scandium niobate (P-4m2), at a pressure of 6 GPa by SevenNet-l3i5 (machine-learned potential) => volume 10.5 Å³ per atom
Fe9PtNi2 (P4/mmm), at 10 GPa by MACE-MPA-0 (machine-learned potential) => volume 11.4 Å³ per atom
SnSi2Ge3 (I-4m2) by GGA-PBEsol => volume 23.6 Å³ per atom
Cs3Bi (Fm-3m) by PBE+D3(BJ) => volume 49.7 Å³ per atom
TaNbCSi (R3m), at a pressure of 10 GPa by r²SCAN => volume 13.5 Å³ per atom
HfSi2CGe2 (P3m1) by revPBE => volume 20.0 Å³ per atom
NiAs-type PtSn (P63/mmc) by r²SCAN => volume 20.3 Å³ per atom [experiment: volume = 19.81 Å³/atom (diffraction)]
AuAgTi6 (P4/mmm), ordered P4/mmm structure with 67% unlike-atom pairs by EAM (force field) => volume 18.0 Å³ per atom
NiWO4 (Cmmm), spins ferromagnetic by optB88-vdW => volume 10.7 Å³ per atom [experiment: NiWO4 (P2/c): volume = 10.65 Å³/atom (diffraction)]
Bi2Ag2S3Te3 (Cm) by GGA-PBE => volume 30.9 Å³ per atom
wurtzite gallium antimonide, [11-20] axis strained uniaxially by -2.4% by SevenNet-l3i5 (machine-learned potential) => volume 29.4 Å³ per atom
MgCdS2 (R-3m) by WC => volume 18.6 Å³ per atom
spinel Ti2LiO4 (Fd-3m), (001)-plane biaxial strain: -1.5% by GFN1-xTB (tight binding) => volume 7.9 Å³ per atom [experiment: unstrained Ti2LiO4 (Fd-3m): volume = 10.55 Å³/atom (diffraction)]
AuCu3-type Pd3Y by r²SCAN => volume 17.2 Å³ per atom [experiment: volume = 16.89 Å³/atom (diffraction)]
CrB-type YSi (Cmcm), -1.2% biaxial strain in the (100) plane by MACE-MPA-0 (machine-learned potential) => volume 21.3 Å³ per atom
NbBiLi2O6 (R-3) by SevenNet-0 (machine-learned potential) => volume 11.8 Å³ per atom
MgPtAgGa (F-43m), at 2 GPa by PET-OMAD-S (machine-learned potential) => volume 15.6 Å³ per atom
HgCs4P2 (R-3m) by PET-OMAD-S (machine-learned potential) => volume 42.9 Å³ per atom
NiCo3Si8 (I4/mmm), (001)-plane biaxial strain: +2.25% by revTPSS => volume 12.7 Å³ per atom
zinc blende gallium arsenide (F-43m) by GGA-PBEsol => volume 22.7 Å³ per atom [experiment: volume = 22.59 Å³/atom (diffraction)]
AgSbTi2O6 (R3), (0001)-plane biaxial strain: -2.25% by LDA+U (remark: doubtful: it relaxed to a cell whose proportions differ from the given one's by over 8%) => volume 12.3 Å³ per atom
thallium bismuth sulfide (R-3m) by GGA-PBE => volume 28.3 Å³ per atom [experiment: volume = 26.59 Å³/atom (295 K, diffraction)]
SnGe7 (Cm), (001)-plane biaxial strain: +2% by CHGNet 0.3.0 (machine-learned potential) => volume 25.5 Å³ per atom
CdZn6Se3Te4 (R3m), +3% biaxial strain in the (0001) plane by GGA-PBEsol => volume 27.4 Å³ per atom
cubic zirconium nitride by SevenNet-l3i5 (machine-learned potential) => volume 12.3 Å³ per atom [experiment: volume = 11.99 Å³/atom (diffraction)]
SnGe3 (R3m), (11-20)-plane biaxial strain: +2% by GFN1-xTB (tight binding) => volume 26.8 Å³ per atom
Zn2CdMgTe4 (Cm) by DFT-LDA => volume 30.2 Å³ per atom
lanthanum yttrium oxide (P3m1), [1-100] axis strained uniaxially by +1.2% by GGA-PBE => volume 15.2 Å³ per atom
Rb2OsBr6 (Fm-3m) by MACE-MPA-0 (machine-learned potential) => volume 34.9 Å³ per atom
Ti4TaC5 (R-3m) by r2SCAN+rVV10 => volume 10.3 Å³ per atom
LiBSiSe4 (I-4) by SevenNet-l3i5 (machine-learned potential) => volume 22.6 Å³ per atom
ZrHfSe4 (P-4m2) by PET-OMat-S (machine-learned potential) => volume 24.4 Å³ per atom